DFT (PBEsol) gives Li substituting for Cd in Ba2CdSb2 (space group Ibam) (10% Li) a calculated largest energy gap near the Fermi level of 0.268 eV and a calculated electronic gap between occupied and empty levels of 0.000 eV.

HSE06 hybrid DFT gives Fr5AuBr4 (space group Fmmm, No. 69) a calculated largest energy gap near the Fermi level of 3.016 eV and a calculated electronic gap between occupied and empty levels of 3.016 eV.

HSE06+D3(BJ) predicts that InGa3Te2Se2 (space group R3m, No. 160) has a calculated largest energy gap near the Fermi level of 0.895 eV and a calculated electronic gap between occupied and empty levels of 0.895 eV.

HSE06 hybrid DFT predicts that the neutral Sr vacancy (site 2 of 2) in NaSr2LaS4 (space group P2/m, No. 10) (32-atom supercell) has a calculated largest energy gap near the Fermi level of 1.803 eV, a calculated electronic gap between occupied and empty levels of 0.415 eV, a M_tot per cell of 2 μB and a largest local magnetic moment (spin contribution) of 0.417 μB.

r2SCAN+SOC gives Zn5Se4Te (space group Imm2) a calculated largest energy gap near the Fermi level of 1.378 eV and a calculated electronic gap between occupied and empty levels of 1.378 eV.

Experimentally, undoped CuInSe2 (I-42d) has a band gap of 1.04 eV (298 K). HISS predicts that a substitutional Sb impurity at the In site in chalcopyrite CuInSe2 (space group I-42d, No. 122) (10% Sb doping) has a calculated largest energy gap near the Fermi level of 1.145 eV and a calculated electronic gap between occupied and empty levels of 1.145 eV.

HSE06 hybrid DFT predicts that a substitutional Cd impurity at the Hg site in HgZn2Se3 (space group Cc, No. 9) (on 1 of 6 sublattice sites) has a calculated largest energy gap near the Fermi level of 1.446 eV and a calculated electronic gap between occupied and empty levels of 1.446 eV.

r2SCAN meta-GGA gives In8P5As2Sb (space group Amm2, No. 38) a calculated largest energy gap near the Fermi level of 0.390 eV and a calculated electronic gap between occupied and empty levels of 0.390 eV.

r2SCAN meta-GGA predicts that a substitutional Y impurity at the Hf site in a sheet of HfTeSe4 (16.7% Y doping) has a calculated largest energy gap near the Fermi level of 1.244 eV and a calculated electronic gap between occupied and empty levels of 0.000 eV.

LDA (VWN) gives MgZrRhAl (space group F-43m, No. 216) a calculated largest energy gap near the Fermi level of 0.540 eV and a calculated electronic gap between occupied and empty levels of 0.540 eV.

TPSSh gives ZnBi2MnO6 (space group R3, No. 146) a calculated largest energy gap near the Fermi level of 1.961 eV, a calculated electronic gap between occupied and empty levels of 1.961 eV and a largest local magnetic moment (spin contribution) of 2.768 μB.

evGW0@r2SCAN predicts that a neutral interstitial Kr atom in Bi2InSe4I (space group C2/m, No. 12) (24-atom supercell) has a calculated largest energy gap near the Fermi level of 1.542 eV and a calculated electronic gap between occupied and empty levels of 1.542 eV.

AM05 predicts that Ba4SbTe2Br (space group I4/mmm, No. 139) has a calculated largest energy gap near the Fermi level of 0.686 eV and a calculated electronic gap between occupied and empty levels of 0.686 eV.

When undoped CdGeP2 (I-42d) is measured, the band gap is 1.8 eV. r2SCAN+D3(BJ)-ATM predicts that a substitutional vanadium impurity at the Cd site in chalcopyrite CdGeP2 (space group I-42d, No. 122) (10% V doping) (remark: doubtful: the run may have ended in a false, metastable or unconverged electronic or spin state) has a calculated largest energy gap near the Fermi level of 0.816 eV and a calculated electronic gap between occupied and empty levels of 0.000 eV.

HSE06 hybrid DFT predicts that a substitutional Ru impurity at the Fe site in LiFeSn2O6 (space group C2/c, No. 15) (on 1 of 4 sublattice sites) (remark: not the ground state; doubtful) has a calculated largest energy gap near the Fermi level of 1.743 eV.

DFT-LDA predicts that CsNO2 (space group P3121, No. 152) (remark: doubtful) has a calculated largest energy gap near the Fermi level of 2.277 eV.

HSE06 hybrid DFT predicts that a substitutional Ge impurity at the Pb site (site 1 of 2) in Pb3SnSe4 (space group Pmn21, No. 31) (on 1 of 12 sublattice sites) has a calculated largest energy gap near the Fermi level of 0.243 eV and a calculated electronic gap between occupied and empty levels of 0.243 eV.

HISS gives a substitutional Pb impurity at the Ti site in CaTiF5 (space group C2/c, No. 15) (16.7% Pb doping) (remark: doubtful) a calculated largest energy gap near the Fermi level of 2.984 eV.

DD-r2SCANH gives Ba substituting for K (site 1 of 2) in Cs3RbK2Sb2 (space group P3m1) (1 in 8) (remark: doubtful) a calculated largest energy gap near the Fermi level of 0.422 eV, a calculated electronic gap between occupied and empty levels of 0.422 eV and a M_tot per cell of 1 μB.

DSH predicts that a substitutional H impurity at the F site (next to 2 Ni and 1 Zn) in SrNi2ZnF8 (space group Cmmm, No. 65) (on 1 of 32 sublattice sites) has a calculated largest energy gap near the Fermi level of 8.538 eV, a calculated electronic gap between occupied and empty levels of 8.538 eV, a M_tot per cell of 16 μB and a largest local magnetic moment (spin contribution) of 1.879 μB.

SOGGA gives a neutral Ga vacancy in YGa2AlN4 (space group Pmm2) (32-atom cell) (remark: doubtful) a calculated largest energy gap near the Fermi level of 1.136 eV.

Experimentally, Al0.25Ga0.25In0.5P (alloy, F-43m) has a band gap of 2.25 eV (disordered alloy, at direct-indirect crossover composition). r2SCAN meta-GGA gives In2GaAlP4 (space group P3m1, No. 156) a calculated largest energy gap near the Fermi level of 1.192 eV and a calculated electronic gap between occupied and empty levels of 1.192 eV.

HSEsol predicts that a substitutional As impurity at the Sb site (next to 3 K and 8 Rb) in Rb4KNaSb2 (space group P-6m2, No. 187) (on 1 of 8 sublattice sites) has a calculated largest energy gap near the Fermi level of 0.607 eV and a calculated electronic gap between occupied and empty levels of 0.607 eV.

HSE06 hybrid DFT gives Sc3VO7 (space group C2221, No. 20) a calculated largest energy gap near the Fermi level of 2.906 eV and a calculated electronic gap between occupied and empty levels of 2.906 eV.